r2SCAN gives Li4InF7 (#216) an electron effective mass of 0.74 m₀. r2SCAN predicts that Rb3Th2NpN6 (#12) has a formation energy per atom of -1.05 eV/atom. HSE06 gives K5AsS4Cl2 (#38) a calculated direct gap Eg^dir of 3.31 eV and a calculated band gap in the presence of spin-orbit coupling of 3.31 eV. r2SCAN gives NaSc(SO4)2 (#12) a conduction-band effective mass along b of 1.5 m₀ and a me*[100] of 3.6 m₀. r2SCAN with spin–orbit coupling gives C12H14O4S3 (P-1) a spin splitting of the valence band of 0.00 meV, a spin-splitting coefficient αVB of 0.00 eV Å, a conduction-electron spin splitting of 0.00 meV and a linear spin-splitting coefficient of the conduction band of 0.00 eV Å. r2SCAN gives Zr2Mn3Ni (#166) a stiffness matrix element C11 of 224 GPa, a stiffness matrix element C12 of 49.3 GPa, a stiffness matrix element C13 of 52.3 GPa, a stiffness matrix element C33 of 225 GPa, a stiffness matrix element C44 of 77.9 GPa and a stiffness matrix element C14 of 11.1 GPa. r2SCAN predicts that NbVNi2 (#123) has a max. atomic-sphere spin moment ms of 0.72 μ_B. r2SCAN predicts that Sc2PdPtGa4 (Amm2) has a scandium 3d density of states at the Fermi energy per eV per scandium atom of 0.71, a palladium 4d density of states at the Fermi energy per eV per palladium atom of 0.15, a platinum 5d density of states at the Fermi energy per eV per platinum atom of 0.18, a gallium 4s density of states at the Fermi energy per eV per gallium atom of 0.023 and a gallium 4p density of states at the Fermi energy per eV per gallium atom of 0.24. r2SCAN gives Zr3NbN3 (#63) a product of resistivity and electron mean free path along the least favourable axis of 14.9 ×10⁻¹⁶ Ω m². r2SCAN+rVV10 predicts that Na2BaPuBr8 (#10) has an atomic volume of 34.6 Å^3/atom. r2SCAN+rVV10 predicts that C12H13NO5 (#4) has a formation energy per atom of -0.31 eV/atom. r2SCAN predicts that YPdAl6 (#123) has a distance between nearest aluminum atoms of 2.48 Å, a minimum Pd–Al interatomic distance of 2.54 Å and a minimum Y–Al interatomic distance of 3.21 Å. r2SCAN predicts that Zr10AlSnSb4 (#97) has a Vzz(Al) of 2.48 ×10²¹ V/m², an Al quadrupolar asymmetry parameter ηQ of 0.00, an Al quadrupolar coupling constant CQ (absolute value) of 8.80 MHz, an Al NQR frequency ν_NQR (highest line) of 2.64 MHz, a Vzz(Sn) of 7.18 ×10²¹ V/m² and a Sn quadrupolar asymmetry parameter ηQ of 0.00. r2SCAN+U predicts that quadruple perovskite BiCu3Cr4O12 (#204) has a saturation magnetic polarisation Js of 0.36 T and a spin polarization of the density of states at the Fermi level of 100 %. As measured, BiCu3Cr4O12 (A-site ordered quadruple perovskite, low-temperature charge-disproportionated phase, C2/m) has a saturation moment per atom of 0.25 μB (powder, SQUID magnetometry). r2SCAN+rVV10 shifted to the HSE06 gap predicts that ordered Cs2K0.5Na0.5Sb (#187) has a n⊥c (λ = 589 nm) of 2.63 and a refractive index at 589 nm for light polarized along c of 3.33. r2SCAN predicts that La2Cu3Si (#69) has an atomic volume of 21.2 Å^3/atom.